First-principles data

Crystal, Symmetry, Case, measured, Theory, Remark, Result
In5As2Sb3, Imm2, -4.5% isotropic strain within the (001) plane, -, DFT-r2SCAN, without LO-TO splitting, top zone-centre optical mode 222 cm^-1
Sn7Se2Te5, C2/m, -, -, DFT-HSE06, doubtful: it includes the strain energy of another functional's geometry, formation energy -0.29 eV atom⁻¹
lithium yttrium sulfide (LiYS2), I41/amd, -, -, HSEsol+SOC, -, calculated minimum direct band gap 2.735 eV
LaCoSi, I41md, -, -, MS1, -, V/N 19.9 Å^3/atom
InAlNSb, P3m1, -, -, BLYP, -, V/N 23.6 Å^3/atom
rhombohedral perovskite LaCuO3, -, under uniaxial strain of -1.2% in the [11-20] direction, -, MACE-MPA-0 (machine-learned potential), -, lowest optical-branch frequency at the BZ center (negative for an imaginary mode) 23.46 cm^-1
lutetium aluminum oxide (LuAl3O6), R3, -, -, DFT-PBEsol, -, C33 312.5 GPa; C44 103.4 GPa; highest zone-center phonon frequency of the computed cell 727.2 cm^-1; Poisson's ratio (Hill) 0.273; longitudinal wave speed cL in a polycrystal 7.489 km s⁻¹; aggregate shear-wave velocity VS 4.188 km s⁻¹
CdBiP, I212121, -, -, vdW-DF3-opt2, -, V/N 27.2 Å^3/atom
calcium aluminum oxide (Ca3AlO), Pm-3m, at the lattice parameters of Ca3InO, -, r²SCAN+rVV10, -, D(E) averaged from about 0.2 eV below to about 0.2 eV above EF 0.649 states/eV per atom
Zr3SeS5, R3, +1% isotropic strain within the (0001) plane, -, rVV10, -, V/N 24.0 Å^3/atom
InSe (indium monoselenide), I4/mmm, -, -, GAM, -, V/N 35.9 Å^3/atom
intermetallic RhCuAl6, Fm-3m, -, -, DFT-HSE06, doubtful, D(E) averaged from about 0.2 eV below to about 0.2 eV above EF 0.297 states/eV per atom
intermetallic WPtAu, I4mm, -, -, DFT-r2SCAN, doubtful, "ħω_p,c 4.982 eV"
CuC2N2S2, P-1, -, "ordered moment 0.3 μB (for Cu, at 1.4 K, by neutron diffraction, on a powder)", r²SCAN+rVV10, -, highest zone-center phonon frequency of the computed cell 2163 cm^-1; largest local magnetic moment (spin contribution) 0.488 μB
intermetallic LaNiGa, P-6m2, -, -, DFT-PBEsol, -, calculated bandgap energy 0.00 eV
cadmium zinc selenide (CdZnSe2), R3m, -2% isotropic strain within the (0001) plane, -, DFT-r2SCAN, -, V/N 25.1 Å^3/atom